First-principles data

1. BaRhO₆Cl (space group P312, trigonal): PBEsol Voigt–Reuss–Hill shear modulus 43.83 GPa, Young's modulus E in the Hill approximation 114.5 GPa, elastic constant C11 202.0 GPa, elastic constant C12 92.80 GPa, elastic constant C13 45.40 GPa, elastic constant C33 141.8 GPa
2. antimony pentachloride (SbCl₅) (space group P2₁/c, monoclinic): optPBE-vdW average electron effective mass 0.94 m0
3. Fe5CoPt6 (space group Immm): PET-OMat-S (machine-learned potential) cell volume per atom 13.9 Å³ per atom
4. Ti2NbWC3 (space group Cm), +2.4% biaxial strain in the (001) plane: PET-MAD-S 1.6 (machine-learned potential) strain energy per atom 17.11 meV per atom, direction-averaged in-plane stress σip (positive for tension) 9.545 GPa
5. SnTe2 (space group R-3m): HSE06 calculated Eg 0.00 eV
6. La₂Li₃AlSn₄ (space group P4̄m2, tetragonal): PET-OMat-S (machine-learned potential) enthalpy of formation -0.59 eV/atom
7. SnGeSeTe (space group R3̄m, rhombohedral), R-3m order with 25% unlike pairs: AM05 average DOS within approximately ±0.4 eV of the Fermi level 0.084 states/eV per atom
8. Ti₄MoIr₃ (space group I4/mmm, tetragonal): PBEsol K0 237 GPa
9. MgScInSiO₆ (space group R3, rhombohedral), on the lattice of MgAlInSiO6: AM05 calculated Eg (direct) 3.920 eV
10. Fe₇Ni₂ (space group P3̄m1, trigonal), +1.2% biaxial strain in the (0001) plane: PET-OMat-S (machine-learned potential) cell volume per atom 11.7 Å³ per atom
11. lithium orthotantalate (Li₃TaO₄) (space group I4̄3m, cubic): r²SCAN (remark: doubtful: the cell isn't fully relaxed) median of the energy distribution of optical transitions 9.764 eV
12. CdNiO₂ (space group Pmmm, orthorhombic): r²SCAN (remark: doubtful) orientationally averaged effective hole mass (harmonic average) 0.722 m0
13. MgCr₂Cl₆ (space group C2/m, monoclinic): r2SCAN+rVV10 ⟨d⟩ from the Cr site to its 6 NNs 2.508 angstrom
14. ZrTi2Si3 (space group I4/mmm): SevenNet-l3i5 (machine-learned potential) enthalpy of formation -0.36 eV/atom
15. Ce₂CoGe (space group P2₁/m, monoclinic): MACE-MPA-0 (machine-learned potential) (remark: without LO-TO splitting) maximum zone-center phonon frequency (no LO-TO splitting) 162 1/cm
16. Ag₄Cl₂IBr (space group Aem2, orthorhombic): GW (G0W0@HSE06) calculated Eg 2.84 eV
17. Co₅AlCu (space group I4mm, tetragonal), +1.6% biaxial strain in the (001) plane: HSE06 (remark: doubtful: the cell isn't fully relaxed) average DOS within approximately ±0.2 eV of the Fermi level 0.286 states/eV per atom, spin polarisation near the Fermi level -12.75 %, largest single-site spin moment (m_max) 2.227 μ_B, strain energy per atom 40.62 meV per atom, direction-averaged in-plane stress σip (positive for tension) -5.835 GPa
18. BaHgGe (space group P6₃/mmc, hexagonal), on the lattice of BaHgSn: PBEsol+D3(BJ) (remark: doubtful) average DOS within approximately ±0.2 eV of the Fermi level 0.141 states/eV per atom
19. barium orthostannate (Ba₂SnO₄) (space group Fddd, orthorhombic): SG4 cell volume per atom 19.8 Å³ per atom; vs experiment: Ba2SnO4 (I4/mmm): volume = 16.17 Å³/atom (diffraction)
20. Cr₂S₃Se (space group P3m1, trigonal), +0.5% biaxial strain in the (0001) plane: r2SCAN+rVV10 cell volume per atom 17.2 Å³ per atom
21. IrCo₂Pt₂ (space group P4/n, tetragonal): r²SCAN (remark: doubtful: two programs disagree under PBEsol) total magnetic moment per atom 1.09 μB per atom
22. CePt4In (space group F-43m), +2% biaxial strain in the (001) plane, other dimensions held: rev-vdW-DF2 calculated Eg 0.00 eV; vs experiment: unstrained CePt4In (cubic, F-43m): band gap = 0 eV (a metal, no gap)
23. Na₈AgAuBr₆ (space group Immm, orthorhombic): HSE06 calculated Eg (direct) 1.913 eV
24. MnCu₂Ga (space group P4/mmm, tetragonal): r²SCAN (remark: not the ground state) K0 118 GPa
25. Mn₃Pt₁₂Cu (space group P4/mmm, tetragonal): r²SCAN elastic constant C13 191.1 GPa, elastic constant C33 314.5 GPa, elastic constant C44 114.5 GPa, largest single-site spin moment (m_max) 4.125 μ_B, Voigt-Reuss-Hill Poisson ratio ν_VRH 0.330, aggregate compressional wave velocity VP 4.411 km/s
26. Cs₃Cl₂Br (space group P6̄m2, hexagonal), +1.6% uniaxial strain along [0001], other dimensions held: GW (G0W0@PBE) calculated Eg (direct) 6.828 eV
27. Cu4Ag5 (space group I4/mmm): r²SCAN cell volume per atom 14.8 Å³ per atom
28. Sr₂UCu₂S₅ (space group C2/m, monoclinic), +1% uniaxial strain along [001]: HISS calculated Eg 1.72 eV
29. IrCo5Ni (space group I4mm): r²SCAN average DOS within approximately ±0.4 eV of the Fermi level 0.936 states/eV per atom, spin polarisation near the Fermi level -52.83 %, largest single-site spin moment (m_max) 2.003 μ_B
30. K3SF (space group Pm-3m): TM enthalpy of formation -1.76 eV/atom
31. Hf2Ag5 (space group I4/mmm): AM05 reflectivity at 589 nm 61.40 %, real part of the complex refractive index at 589 nm 2.545, extinction coefficient k at 589 nm 3.715, real part of the complex refractive index at 193 nm 1.177, extinction coefficient k at 193 nm 1.557
32. Ru₂FeNiAl₄ (space group P4mm, tetragonal): LAK total magnetic moment per atom 0.29 μB per atom